Simulation summary

compound, symmetry, case, theory, remark, result, experimental value
Ba5SrS2Se4, C2/m, -, GGA-PBEsol, doubtful, effective mass of electrons 0.41 m_0, -
MoAl, "Pmma, orthorhombic", -, r2SCAN+rVV10, -, computed bandgap energy 0.00 eV, -
CaY₂SbN, "P4/mmm, tetragonal", -, HISS+SOC, -, electronic DOS in a window of about ±0.2 eV centered on the Fermi energy 0.510 states/eV per atom, -
Bi₂SSeTe, "P2₁/m, monoclinic", -, vdW-DF2, -, effective mass of electrons 0.14 m_0, -
Ge₆S₂Te₃Se, "Cm, monoclinic", -, GGA-PBEsol, -, mean Ge-site bond distance (CN = 4) 2.772 Å, -
Ge₃Si₂C, "P3m1, trigonal", +0.8% biaxial strain in the (11-20) plane, LDA, -, electronic DOS in a window of about ±0.2 eV centered on the Fermi energy 0.095 states/eV per atom; E_strain 1.491 meV atom⁻¹; avg. in-plane stress (+ = tension) 1.660 GPa, -
HfPd₅Al, "P4/mmm, tetragonal", -, GGA-PBEsol, without LO-TO splitting, highest phonon wavenumber at q = 0 (without LO–TO splitting) 346 cm⁻¹, -
BaMg₄Pb₂Si, "P4/mmm, tetragonal", -, PET-MAD-S 1.6 (machine-learned potential), without LO-TO splitting, highest phonon wavenumber at q = 0 (without LO–TO splitting) 280 cm⁻¹, -
V₄GaGe, "P4/mmm, tetragonal", -1% biaxial strain in the (001) plane, HSE, -, electronic DOS in a window of about ±0.2 eV centered on the Fermi energy 0.405 states/eV per atom; E_strain 3.106 meV atom⁻¹; avg. in-plane stress (+ = tension) -3.581 GPa, -
LaAu2Al, R-3m, -, r²SCAN, -, formation energy -0.78 eV per atom, -
Sc₃Co₂PdAg₃Zn₃, "Imm2, orthorhombic", -, PET-OMat-S (machine-learned potential), -, transverse acoustic velocity v_T in polycrystalline form 1.565 km/s; Debye temperature from elastic constants 208.4 K, -
Zr₂SnS₂Se₄, "P3m1, trigonal", "+2.4% uniaxial strain along [11-20], other dimensions held", r2SCAN+D3(BJ), without LO-TO splitting, highest phonon wavenumber at q = 0 (without LO–TO splitting) 319 cm⁻¹, -
ScLu₂AlO₆, "C2/m, monoclinic", -, GGA-PBEsol, without LO-TO splitting, highest phonon wavenumber at q = 0 (without LO–TO splitting) 722 cm⁻¹, -
ordered Sn₀.₁Si₀.₉, "Imm2, orthorhombic", -, HSE, doubtful: it includes the strain energy of another functional's geometry, formation energy 0.05 eV per atom, -
MgHg2Be3S6, Cm, -, r²SCAN, -, atomic volume 19.0 Å^3/atom, -
Al3P2Sb, I-4m2, -1% biaxial strain in the (001) plane, PET-OMat-S (machine-learned potential), -, atomic volume 23.4 Å^3/atom, -
Sc₂GeSi₂, "P4/mbm, tetragonal", -, r2SCAN+rVV10, -, formation energy -0.62 eV per atom, -
Cs₃Ag₂Br, "P4/mmm, tetragonal", -, HSE, without LO-TO splitting, highest phonon wavenumber at q = 0 (without LO–TO splitting) 75 cm⁻¹, -
Mg₂La₂Au₂Si₃Ge, "C2, monoclinic", -, GGA-PBEsol, without LO-TO splitting, highest phonon wavenumber at q = 0 (without LO–TO splitting) 425 cm⁻¹, -
SrLuO₄, "Cm, monoclinic", -, GGA-PBEsol, -, mass density 6.487 g/cm3; mean distance to the closest neighbouring atom 1.909 Å; b 3.736 Å; c 6.666 Å; cell angle beta (conventional cell) 95.38 °; mean Lu-site bond distance (CN = 8) 2.396 Å, -
VSnS₃Se, "Pm, monoclinic", -, MS0, -, electronic DOS in a window of about ±0.2 eV centered on the Fermi energy 0.170 states/eV per atom; spin polarization ratio near the Fermi energy 61.18 %; maximum local spin moment 1.242 μB, -
ZrNbTi₂Ge₂, "I4mm, tetragonal", -, optB88-vdW, -, electronic DOS in a window of about ±0.4 eV centered on the Fermi energy 0.771 states/eV per atom, -
BaCaScTaO₆, "F-43m, cubic", -, r²SCAN, -, mass density 6.177 g/cm3; mean distance to the closest neighbouring atom 2.170 Å; lattice constant a 8.128 Å; mean bond length at the Ba site for 12-fold coordination 2.874 Å; mean bond length at the Ca site for 12-fold coordination 2.874 Å, -
GeS₂, "I-42d, tetragonal", +2.4% uniaxial strain along [110], r²SCAN, -, atomic volume 24.4 Å^3/atom, unstrained GeS2 (I-42d): volume = 22.88 Å³/atom (diffraction)